Computed values

formula	symmetry	case	observed	method	remark	result
Ge2SiC	P-6m2	-	-	GFN1-xTB (tight binding)	-	volume 23.9 Å³/atom
BaAlBO3F2	P-62c	+0.75% uniaxial strain along [0001]	unstrained BaAlBO3F2 (P-62c): optical gap 7.52 eV (UV absorption edge)	HSE06@PBE	-	theoretical band gap 8.24 eV
antiperovskite Sr3SnO	Pm-3m	-3% uniaxial strain along [110]	-	PBE	without LO-TO splitting	highest zone-center phonon 259 cm-1
hexabromodisilane (SiBr3)	C2/m	+1.12% shear strain between [100] and [010]	-	rev-vdW-DF2	without LO-TO splitting	highest zone-center phonon 533 cm-1
delta-hafnium nitride	-	-	-	WC	without LO-TO splitting	highest zone-center phonon 505 cm-1
manganese(III) chloride (MnCl3)	P3_212	-	-	PBE0	not the ground state	largest spin moment on one atom 3.739 μB
BiInBr6	-	freestanding sheet, +1.2% biaxial strain in its plane	-	LDA	-	electron affinity 4.25 eV
CoIrGe2Si2	R-3m	-	-	SevenNet-l3i5 (machine-learned potential)	-	bulk modulus 145 GPa
zirconium trisulfide (ZrS3)	P2_1/m	-	-	GFN1-xTB (tight binding)	doubtful: it relaxed to a cell whose proportions differ from the given one's by over 8%	bulk modulus 54 GPa
ordered Sc0.8Ga0.2N	Immm	-	-	r²SCAN	-	formation energy -1.76 eV/atom
magnesium oxide (MgO)	P6_3mc	-	MgO (fcc, Fm-3m): formation enthalpy -143.84 kcal/mol (298 K)	TPSS	-	formation energy -2.68 eV/atom
tetragonal bismuth ferrite	-	+1.6% biaxial strain in the (001) plane	BiFeO3 (perovskite): saturation moment per atom 0.01 μB (in a saturating field, 5 K, weak ferromagnetism of canted antiferromagnet, epitaxial film, SQUID magnetometry)	PBE+U	-	magnetic moment 0.00 μB/atom
aluminum diboride (AlB2)	P6/mmm	-	-	LDA	-	density of states within about 0.2 eV of the Fermi level 0.122 states/eV per atom
InAl2As2Sb	Cm	-	-	PBEsol	-	electron effective mass 0.05 m_e
ordered InGa0.5Al0.5O3	R3	+3% uniaxial strain along [0001]	-	HSE06@PBE	-	theoretical band gap 3.36 eV
MnFe6Pt2Pd	P4mm	+1% uniaxial strain along [001]	-	PBEsol	-	volume 12.3 Å³/atom